First-principles data

Ga2PSb [P-4m2], P-4m2 chemical order, 33% hetero-pairs; r²SCAN; formation energy: -0.3 eV/atom
MgNi4S6 [R-3], uniaxial strain ε = -1.5% along [0001]; WC; density of states within about 0.4 eV of the Fermi level: 0.601 states/eV per atom
Na2SnCl6 [Fm-3m]; GGA-PBEsol; volume: 26 Å³/atom
MgN2 [I4/mmm]; PET-MAD-S 1.6 (machine-learned potential); volume: 10 Å³/atom
InGaO3 [R3c], (10-10) biaxial strain, ε = +2%; HSE06@PBE; theoretical band gap: 3.1 eV; vs experiment: unstrained InGaO3 (β-Ga2O3 type, C2/m): band gap = 3.3 eV (approximate)
β-NaFeO2-type MgSiN2; GGA-PBEsol; theoretical band gap: 4.0 eV; vs experiment: band gap = 5.6 eV (X-ray emission and absorption)
cubic BaZrO3, (001) biaxial strain, ε = -0.75%; GGA-PBE; density: 6.107 g/cm³; mean distance to the nearest neighbour: 2.281 Å; shortest distance from Zr to its first shell of neighbours: 2.102 Å; longest distance from Zr to its first shell of neighbours: 2.127 Å; strain normal to the (001) plane: 0.422 %; vs experiment: unstrained BaZrO3 (cubic, Pm-3m): density = 6.26 g/cm³ (theoretical density)
In2S3 [R-3c], -1.5% biaxial strain in the (11-20) plane; HSE06@PBE; theoretical smallest direct gap: 1.773 eV; vs experiment: unstrained In2S3 (β, I41/amd): smallest direct gap = 2.03 eV (300 K, optical)
Cu9In2Sn [P-3m1]; WC; volume: 14 Å³/atom
w-BN [P63mc], +3% uniaxial strain along [0001], other dimensions held; PBE+D3(BJ); static dielectric constant: 7; vs experiment: unstrained BN (phase not stated): static permittivity = 7.1
ZrCd3 [Pm-3m]; GGA-PBEsol; density of states within about 0.2 eV of the Fermi level: 0.785 states/eV per atom; mean Fermi velocity: 4.018 10⁵ m/s; shear modulus (Hill average): 36.37 GPa; Young's modulus (Hill average): 96.31 GPa; elastic constant C11: 114.5 GPa; elastic constant C12: 79.48 GPa
Bi2GaSbTe6, sheet; HSE03; ionization energy: 5.3 eV
Sr2ZrRuO6 [I4/m], (001) biaxial strain, ε = -4.5%; r²SCAN; lattice constant a: 5.412 Å; lattice constant c: 8.386 Å; density: 6.268 g/cm³; mean distance to the nearest neighbour: 2.085 Å; shortest distance from Zr to its first shell of neighbours: 2.011 Å; longest distance from Zr to its first shell of neighbours: 2.140 Å
In2GaAl2As5 [Imm2], constrained to the In2GaAl2Sb5 lattice; GGA-PBEsol; mean distance to the nearest neighbour: 2.680 Å; mean distance from the As site to its 4 nearest neighbours: 2.727 Å
ZrNbSi2 [Pmc21]; PET-OMat-S (machine-learned potential); shear modulus (Hill average): 95.05 GPa; Young's modulus (Hill average): 237.3 GPa; Poisson's ratio (Hill average): 0.248; longitudinal speed of sound in a polycrystal: 6.874 km/s; transverse speed of sound in a polycrystal: 3.978 km/s; elastic Debye temperature: 515.2 K
Zr3Si3N8 [C2]; r²SCAN; formation energy: -1.4 eV/atom
MgS [P63mc]; GGA-PBEsol; theoretical smallest direct gap: 3.321 eV
In3AlO6 [R3], uniaxial strain ε = +1.5% along [1-100]; PBE0@PBE; theoretical smallest direct gap: 4.079 eV
Ag3AsS3 [R3c], -3.6% biaxial strain in the (0001) plane; TPSS (remark: doubtful); mean electron effective mass: 0.40 m_e
FeSi-type MnSi; GGA-PBE; net magnetic moment: 0.5 μB/atom; vs experiment: saturation moment per atom = 0.2 μB (magnetization measurement)
KNbS3 [R3m], uniaxial strain ε = -1.5% along [0001]; GGA-PBE; theoretical smallest direct gap: 1.413 eV
BaCaTi2O6 [I-42m]; MS2; mean electron effective mass: 1.23 m_e
Mg2CdHgTe4 [Cm], under biaxial strain of +1.5% in the (001) plane, other dimensions fixed; GGA-PBEsol; hole mass (harmonic mean over directions): 0.226 m_e; energy relative to the unstrained cell: 3.923 meV/atom; mean in-plane stress, positive in tension: 1.231 GPa
PtPdAuIn [Pmm2]; GGA-PBE; volume: 17 Å³/atom
CaCl2-type CaBr2 [Pnnm]; HSE06@PBE; theoretical smallest direct gap: 5.967 eV
Zn4Se3S [P-43m]; PET-OMat-S (machine-learned potential) (remark: without LO-TO splitting); highest zone-center phonon frequency: 268 cm-1
TiSi2O6 [C222], uniaxial strain ε = -1.6% along [010]; GGA-PBE; longest distance from Ti to its first shell of neighbours: 1.812 Å; mean transverse strain: 0.521 %
orthorhombic perovskite ScAlO3; GGA-PBE; volume: 10 Å³/atom; vs experiment: volume = 9.30 Å³/atom (diffraction)
W2PtAl5 [P4/mmm]; EAM (force field); bulk modulus: 123 GPa
Ge2Si5 [Cm]; GFN1-xTB (tight binding); volume: 23 Å³/atom
Y2GaVO7 [Cm]; GGA-PBEsol; lattice constant a: 6.874 Å; lattice constant b: 9.235 Å; lattice constant c: 5.051 Å; density: 4.350 g/cm³; mean distance to the nearest neighbour: 1.842 Å; β of the conventional cell: 102.2 °
W3S5Se [Cm], +3% biaxial strain in the (001) plane; GFN1-xTB (tight binding); energy relative to the unstrained cell: 21.40 meV/atom; mean in-plane stress, positive in tension: 6.330 GPa